HSE06 predicts that monoclinic Co3CuSe4S4 in #12 has an atomic volume of 17.1 Å3/atom.

r²SCAN gives tetragonal In2Cu2BiSb in #115 (P = 2 GPa) an atomic volume of 22.3 Å3/atom.

LDA gives triclinic C10H8N2S in #2 (P = 3 GPa) an atomic volume of 8.2 Å3/atom. In experiments on C10H8N2S (P-1) at ambient pressure, the volume is 10.49 Å³/atom (120 K, diffraction).

revTPSS predicts that tetragonal Lu2ScInN in #123 has an atomic volume of 17.7 Å3/atom.

r²SCAN gives orthorhombic HfVCr2N2 in #38 (remark: doubtful) an atomic volume of 11.7 Å3/atom.

SevenNet-0 (machine-learned potential) gives trigonal Nb3MoCu2Al6 in #156 an atomic volume of 15.1 Å3/atom.

r2SCAN+D4 predicts that C2N2Se3 in Pnma (at 2 GPa) has an atomic volume of 19.0 Å3/atom. As measured, C2N2Se3 (Pnma) at ambient pressure has a volume of 21.32 Å³/atom (125 K, diffraction).

r²SCAN predicts that Ti2CrIr2CuGa2 in P-4m2 (P-4m2 order with 33% unlike pairs) has an atomic volume of 13.8 Å3/atom.

PET-MAD-S 1.6 (machine-learned potential) gives tetragonal BaLuTe2Br in #123 an atomic volume of 36.2 Å3/atom.

HSE06 predicts that rhombohedral RbYIn2Br6 in #146 has an atomic volume of 41.0 Å3/atom.

r²SCAN gives Cr8Al in I4/mmm (-0.5% uniaxial strain along [001]) an atomic volume of 11.5 Å3/atom.

GFN1-xTB (tight binding) predicts that cubic TiS2 in Fd-3m (-2.4% uniaxial strain along [001]) has an atomic volume of 18.6 Å3/atom. When unstrained TiS2 (C2/m) is measured, the volume is 39.12 Å³/atom (diffraction).

r²SCAN predicts that tetragonal HfPd in #129 has an atomic volume of 18.2 Å3/atom.

BEEF-vdW predicts that Zr3S2Se2Te2 in P-3m1 (-2% biaxial strain in the (0001) plane) has an atomic volume of 27.4 Å3/atom.

r²SCAN predicts that Hf4C2GeZn in P-6m2 has an atomic volume of 16.1 Å3/atom.

HSE06 predicts that tetragonal Y2P in #129 has an atomic volume of 23.3 Å3/atom.